[DFT (PBEsol)] AlN (10-10), 13.5-Å-thick slab: electron affinity = 3.01 eV; vs measured: AlN (wurtzite, P63mc): electron affinity 1.9 eV (298 K)
[DFT (PBE)] B2NP in Cm, Si substituting for N (site 1 of 3), 1 in 8: calculated gap between filled and empty levels = 0.000 eV
[PBE+D3] AlIn4P2As3 (100) in I-4m2, no. 119, 8.4-Å-thick slab (remark: doubtful: it includes the strain energy of another functional's geometry): surface energy = 0.71 J/m2
[PBE+D3(BJ)] SbP in Aem2, sheet, 4 layers: cleavage energy = 0.79 J/m2
[PET-OMat-S+D3(BJ) (machine-learned potential)] Zn2Hg2CdMg3Te8 in C2, no. 5: energy of formation = -0.46 eV/atom
[DFT (PBE)] LaSO (110) in Cmce, no. 64, 8.2-Å-thick slab: electron affinity = 1.85 eV
[PET-OMat-S (machine-learned potential)] brezinaite (Cr3S4) in C2/m, (001) surface, 16.2 Å film: surface energy = 1.25 J/m2
[r2SCAN0] Al3GaO6 in R3, no. 146, substitutional Sn on the Al site (site 2 of 3), Sn doping level: 8.33%: calculated widest gap near the Fermi level = 4.254 eV, calculated gap between filled and empty levels = 1.831 eV, net spin moment of the cell = 0.999 μB, largest spin moment on one atom = 0.368 μB; vs measured: Al3GaO6 (alloy, R-3c): band gap 7.88 eV (film, XPS energy-loss onset)
[DFT (PBE)] MoTaS4 in Pm, no. 6, 2D sheet, 1 monolayer: work function = 6.01 eV
[DFT (PBE)] Li2Mg in Cmcm, (100) surface, 4.9 Å film: surface energy = 0.48 J/m2
[r2SCAN meta-GGA] W2MoGe2Si4 in Cm, Ga substituting for Si (next to 2 Ge, 3 Mo, 3 Si and 2 W), 1 in 12 (remark: doubtful: it includes the strain energy of another functional's geometry): substitution energy = 0.44 eV
[r2SCAN meta-GGA] herzenbergite (SnS), substitutional Ga on the Sn site, Ga doping level: 12.5% (remark: doubtful: the moment doesn't fit the electron count, so bands are partly filled on this k-mesh): net spin moment of the cell = 0.873 μB, largest spin moment on one atom = 0.258 μB
[HSE06 hybrid DFT] CrNaSe2, (11-20)-oriented film, ~8 Å thick, indexed on the ordered crystal's axes, outermost Na replaced by Cu: net moment = 0.75 μB/atom
[revPBE+D3(BJ)] CdCl2 in R-3m, no. 166, 2D sheet, 1 monolayer: ionization energy = 8.03 eV
[PBE+U] chalcopyrite GaCuSe2 (110) in I-42d, no. 122, 8.0-Å-thick slab: surface energy = 0.34 J/m2
[DFT (PBEsol)] ZnCdSeTe in R3m, no. 160: calculated widest gap near the Fermi level = 0.644 eV, calculated gap between filled and empty levels = 0.644 eV